Ba4CuInBi4 (space group Pnma)
functional: r²SCAN+rVV10
volume: 38.4 Å³ per atom

HfW₄C₅ (hafnium tungsten carbide) (space group P6₃/mmc, No. 194), (101̄3)-oriented surface
functional: r2SCAN
surface energy: 3.38 J/m²

PdVSe₄ (palladium vanadium selenide) (space group R3̄m, No. 166)
functional: r2SCAN
shear modulus: 11 GPa
Young's modulus: 30 GPa

AgFeF₅ (silver iron fluoride) (space group C2/c, No. 15), (100)-oriented surface
functional: r²SCAN+U
remark: perhaps lowered by a distortion
surface energy: 0.57 J/m²

Ba₂TiGe₂O₈ (space group P4bm, No. 100)
functional: r2SCAN
formation energy: -2.69 eV per atom

La₂Tc₃O₉ (lanthanum technetium oxide) (space group P3̄c1, No. 165)
functional: r²SCANh
formation energy: -2.50 eV per atom

SrNbWO₆ (strontium niobium tungsten oxide) (space group P4/mmm, No. 123)
functional: r2SCAN
computed band gap: 0.00 eV

FeMoF₆ (iron molybdenum fluoride) (space group Imma, No. 74)
functional: r²SCAN+U
shear modulus: 28 GPa
Young's modulus: 71 GPa

BaCdSnTe4 (space group Ama2)
functional: G0W0@r²SCAN (with r²SCAN's spin-orbit coupling added)
computed least direct gap by G0W0 with spin-orbit coupling: 1.78 eV
computed excess of the least direct gap over the band gap by G0W0 with spin-orbit coupling: 0.24 eV

Fe-Ga-Al compound FeGa₄Al (space group I4/mcm, No. 140)
functional: r2SCAN
magnetic moment: 0.28 μB per atom

Cr2GeO5 (space group P-1)
functional: r2SCAN
formation energy: -2.20 eV per atom

La₄O₅ (lanthanum oxide) (space group P3̄m1, No. 164)
functional: r²SCAN+rVV10
largest atomic moment: 0.41 μB
magnetisation: 0.00 T
size of the spin polarisation at Fermi level: 0.00 %
lead of parallel spins over the best other order: -22 meV per magnetic atom

ZnNiZrO₅ (zinc nickel zirconium oxide) (space group P1̄, No. 2)
functional: r²SCAN+U
density: 5.94 g/cm³
energy above competing phases: 111 meV/atom

KCN (space group R3m)
functional: DD-RSH-CAM
computed band gap: 9.89 eV

LaYMgO₄ (lanthanum yttrium magnesium oxide) (space group P2₁/c, No. 14)
functional: r2SCAN
formation energy: -3.41 eV per atom

Cr₂MnGe (chromium manganese germanide) (space group P4/mmm, No. 123)
functional: r2SCAN
formation energy: -0.03 eV per atom

CoPd5Ge3 (space group Pmm2), j: 0.4, double counting: fixed, bands: r2scan, kelvin: 600
functional: r²SCAN+DMFT at 600 K with J = 0.4 eV and a fixed double counting, paramagnetic
paramagnet's gap by DMFT: 0.0 eV
paramagnet's largest lasting local moment along one axis by DMFT: 0.81 μB
largest instantaneous local moment along one axis by DMFT: 1.48 μB

Bi₂MoO₅ (bismuth molybdenum oxide) (space group C2/m, No. 12)
functional: r²SCAN+rVV10
volume: 14.6 Å³ per atom

Co-Pt compound Co₃Pt (space group Pmmn, No. 59), double counting: fixed, bands: r2scan, kelvin: 600
functional: r²SCAN+DMFT at 600 K with a fixed double counting
magnetic ions' share of the states at the poorer edge of the gap by DMFT, taken as 0 if there is no gap or a wide band sets it: 0.00 %

La₂Be₂GeSi (space group Imm2, No. 44), (112)-oriented surface
functional: r2SCAN
surface energy: 1.10 J/m²

TlCa₃N₃ (thallium calcium nitride) (space group P4/mmm, No. 123), (110)-oriented surface
functional: r2SCAN
work function: 3.32 eV

Fe₇AlN₂ (iron aluminum nitride) (space group Fm3̄m, No. 225)
functional: r2SCAN
bulk modulus: 207 GPa

In-Al-Bi compound In₃AlBi₄ (space group P4̄3m, No. 215)
functional: PBEsol
density: 6.89 g/cm³
energy above competing phases: 79 meV/atom
states at Fermi level: 0.04 per eV per atom

PbZrO₃ (lead zirconium oxide) (space group R3c, No. 161)
functional: r2SCAN
volume: 14.6 Å³ per atom
expt.: PbZrO3 (Pbam): volume = 14.25 Å³/atom (300 K, diffraction)

Fe₃CrC₂O₄F₁₂ (space group Cm, No. 8), (101̄)-oriented surface
functional: r²SCAN+rVV10
remark: may be polar
surface energy: 0.62 J/m²

Be₂As₂O₇ (space group Cmmm, No. 65), (100)-oriented surface
functional: PBEsol
surface energy: 0.46 J/m²

K2HfTiTe4 (space group P2/m), no spin
functional: r2SCAN
density: 5.55 g/cm³
cohesive energy: 3.75 eV/atom
states at Fermi level: 0.865 per eV per atom

SrCu₃O₃ (strontium copper oxide) (space group P1, No. 1)
functional: r2SCAN
density: 5.46 g/cm³
energy above competing phases: 100 meV/atom
cohesive energy: 4.37 eV/atom

HfV6Rh (space group P1)
functional: r2SCAN
formation energy: -0.21 eV per atom

Ca2MgBe6Al3P9 (space group P63), compare: mixture
functional: BEEF-vdW against the same mixture relaxed again
energy in BEEF-vdW above the mixture of its competing phases: 74 meV per atom

Nb-Cr-Co compound NbCrCo₂ (space group Cmcm, No. 63)
functional: r2SCAN
formation energy: -0.02 eV per atom

Ge2Se5 (space group I41cd)
functional: r²SCAN+rVV10
formation energy: -0.25 eV per atom